{"compound": "cesium lithium tungstate (CsLiWO4)", "space_group": "Cm", "method": "HSE06", "calculated least direct gap [eV]": 6.25}
{"compound": "vanadium sesquioxide (V2O3)", "space_group": "Cmc21", "method": "r2SCAN+U", "energy of formation [eV per atom]": -2.2, "measured": "V2O3 (R-3c): formation enthalpy = -296 kcal/mol (298 K)"}
{"compound": "ClF3Th", "space_group": "C2/m", "method": "r2SCAN+rVV10", "volume [Å³ per atom]": 16}
{"compound": "lanthanum rhodium tin germanide La2Rh2Sn3Ge", "space_group": "Amm2", "method": "r²SCAN", "density [g/cm³]": 7.97, "cohesive energy [eV/atom]": 4.91, "states at Fermi level [per eV per atom]": 0.457}
{"compound": "Ca9Ag4Si5", "space_group": "P4/mmm", "method": "r²SCAN", "net moment [μB per atom]": 0.0}
{"compound": "Na5AuSb2", "space_group": "R-3m", "method": "r2SCAN+rVV10", "calculated band gap [eV]": 0.5}
{"compound": "Eu-Ga compound EuGa2", "space_group": "Fd-3m", "method": "GGA-PBE", "volume [Å³ per atom]": 21, "measured": "EuGa2 (Imma): volume = 22.55 Å³/atom (293 K, diffraction)"}
{"compound": "Gd-Zn-Al compound GdZnAl", "space_group": "P63mc", "method": "r²SCAN", "volume [Å³ per atom]": 21}
{"compound": "calcium nickel oxide Ca4NiO5", "space_group": "R-3m", "method": "r²SCAN", "remark": "the magnetic order is undecided", "net moment [μB per atom]": 0.2}
{"compound": "iron antimonate (FeSbO4)", "space_group": "P2/c", "method": "r2SCAN+U", "density [g/cm³]": 6.12, "measured": "FeSbO4 (rutile, P42/mnm): density = 6 g/cm³ (powder)"}
{"compound": "cubic potassium hexachlorohafnate", "method": "r2SCAN+rVV10", "volume [Å³ per atom]": 27}
{"compound": "Hf2Pd2Tl", "space_group": "P4/mbm", "method": "r²SCAN", "density [g/cm³]": 13.42, "energy above competing phases [meV/atom]": 17, "cohesive energy [eV/atom]": 5.13, "states at Fermi level [per eV per atom]": 0.43}
{"compound": "HNZr", "space_group": "F-43m", "system": "compare: mixture", "method": "PBEsol against the same mixture", "energy in PBEsol above the mixture of its competing phases [meV per atom]": 72}
{"compound": "SSe2Y2", "space_group": "P21/m", "method": "HSE06", "volume [Å³ per atom]": 28}
{"compound": "melilite-type BeCa2O7Si2", "method": "r²SCAN", "volume [Å³ per atom]": 11, "measured": "volume = 11.50 Å³/atom (diffraction)"}
{"compound": "LaSbSe", "space_group": "Pnma", "method": "r2SCAN+rVV10", "density [g/cm³]": 6.73, "energy above competing phases [meV/atom]": -115, "cohesive energy [eV/atom]": 5.01, "states at Fermi level [per eV per atom]": 0.02}
{"compound": "cesium copper oxide CsCuO", "space_group": "I4/mmm", "method": "GGA-PBE", "net moment [μB per atom]": 0.0}
{"compound": "Mg-Ir-Pt-Zn compound MgIr3Pt2Zn4", "space_group": "P4/mmm", "method": "r²SCAN", "bulk modulus [GPa]": 191}
{"compound": "lutetium aluminum oxide Lu3AlO6", "space_group": "R3", "method": "r²SCAN", "energy of formation [eV per atom]": -3.6}
{"compound": "Li2SO4·H2O", "space_group": "P21", "method": "r2SCAN+rVV10", "energy of formation [eV per atom]": -1.8, "measured": "formation enthalpy = -411.57 kcal/mol for Li2SO4(H2O) (298 K)"}
{"compound": "rubidium potassium bismuth arsenide RbKBiAs", "space_group": "P212121", "method": "HSE06", "calculated least direct gap [eV]": 1.01}
{"compound": "NaCuO", "space_group": "P4/mmm", "system": "temperature: 300", "method": "Boltzmann equation in PET-MAD, on a structure that the potential relaxed and DFT didn't", "share of the lattice thermal conductivity that is tunnelling between modes at 300 K by the Boltzmann equation in a learned potential [%]": 2, "share of the heat-carrying phonons' scattering that is by four-phonon collisions at 300 K by the Boltzmann equation in a learned potential [%]": 14, "free path beyond which half of the heat is carried at 300 K by the Boltzmann equation in a learned potential [nm]": 15.5}
{"compound": "F5Fe3O2", "space_group": "P-1", "method": "r2SCAN+U", "volume [Å³ per atom]": 11}
{"compound": "lanthanum iridium oxide LaIrO3", "space_group": "Pnma", "method": "HSE06", "calculated band gap [eV]": 2.3}
{"compound": "AcF2LiTe", "space_group": "R-3m", "method": "r²SCAN", "least direct gap in r2SCAN, from whose bands the model starts [eV]": 3.61}
{"compound": "Ca2Ni3F12", "space_group": "R-3", "method": "r2SCAN+U", "remark": "the magnetic order is undecided", "largest atomic moment [μB]": 1.75, "magnetisation [T]": 0.22, "lead of parallel spins over the best other order [meV per magnetic atom]": 0.0}
{"compound": "iron oxyhydroxide (FeO(OH))", "space_group": "Pca21", "method": "r²SCAN", "volume [Å³ per atom]": 8, "measured": "FeO(OH) (Cmc21): volume = 9.31 Å³/atom (diffraction)"}
{"compound": "sodium silver gallium telluride NaAgGa2Te4", "space_group": "I-4m2", "method": "HSEsol", "calculated band gap [eV]": 0.8}
{"compound": "scandium chromium vanadium oxide ScCr2VO6", "space_group": "R3", "method": "r2SCAN+rVV10", "volume [Å³ per atom]": 10}
{"compound": "calcium cadmium oxide CaCdO2", "space_group": "P63mc", "method": "r2SCANh", "calculated band gap [eV]": 3.2, "measured": "Cd0.5Ca0.5O (alloy, Fm-3m): optical gap = 2.83 eV"}
{"compound": "Ti-Tc compound Ti3Tc", "space_group": "Fm-3m", "system": "no spin", "method": "r²SCAN", "density [g/cm³]": 6.37, "cohesive energy [eV/atom]": 5.26, "states at Fermi level [per eV per atom]": 1.89}
{"compound": "Ni-In compound Ni3In2", "space_group": "P63/mmc", "method": "BEEF-vdW", "net moment [μB per atom]": 0.0}